Calculated properties

crystal & symmetry & case & measured & theory & result \\
\hline
Cs3TaS4 & Cmc21 & - & - & HSE06 hybrid DFT & calculated bandgap 3.8 eV \\
Mg(N3)2 & Ama2, no. 40 & - & - & r2SCAN meta-GGA & formation energy per atom 0.1 eV/atom \\
LiScZr2O6 & Pmc21 & - & - & r2SCAN meta-GGA & average volume per atom 12 Å³ per atom \\
ThIr & Pnma, no. 62 & - & - & r2SCAN meta-GGA & formation energy per atom -1.1 eV/atom \\
NaBSe2 & Pmna, no. 53 & - & - & r2SCAN meta-GGA & density ρ 3.06 g/cm^3; E_coh per atom 3.70 eV/atom \\
K2TeCl2F4 & I4/mmm, no. 139 & - & - & r2SCAN+rVV10 & density ρ 2.76 g/cm^3; energy above the convex hull of competing phases 88 meV atom⁻¹; E_coh per atom 3.42 eV/atom \\
NiAlSi & P4/nmm, no. 129 & non-spin-polarized & - & r2SCAN meta-GGA & density ρ 4.56 g/cm^3; E_coh per atom 4.78 eV/atom; Fermi-level density of states 0.306 per eV per atom \\
KLaVO4 & P4/nmm, no. 129 & - & - & DFT (PBEsol) & bandwidth W of the frontier d band 2.04 eV; dominant hopping parameter t for the frontier d bands 0.243 eV; dimensionality of the network of ions linked by large transfer integrals 2; variation in orbital energy among the frontier d orbitals 0.21 eV \\
CsSr2BrCl4 & I4/mcm, no. 140 & - & - & HSE06 hybrid DFT & calculated bandgap 6.3 eV \\
Li3NbS4 & I-42m, no. 121 & - & - & HSE06 hybrid DFT & calculated bandgap 3.4 eV \\
Cs2NaLuCl6 & R-3m, no. 166 & - & - & r2SCAN+rVV10 & net spin moment 0.0 μB per atom \\
CsCrCl3 & Cmcm, no. 63 & - & - & r2SCAN+U & net spin moment 0.0 μB per atom \\
LiTi3O5 & Cm, no. 8 & - & - & r2SCAN meta-GGA & net spin moment 0.0 μB per atom \\
RaAgF6 & P-1, no. 2 & - & - & r2SCAN+rVV10 & maximum magnetic moment on an individual atom 0.39 Bohr magnetons; volume magnetization μ_0M 0.00 T; energy of the lowest non-ferromagnetic order relative to the ferromagnetic state -2 meV per magnetic atom \\
Hf3Co4Si4 & Immm, no. 71 & non-spin-polarized & - & r2SCAN meta-GGA & formation energy per atom -0.7 eV/atom \\
La2TiO5 & I4mm, no. 107 & - & La2TiO5 (Pnma): volume 15.46 Å³/atom (293 K, diffraction) & r2SCAN meta-GGA & average volume per atom 15 Å³ per atom \\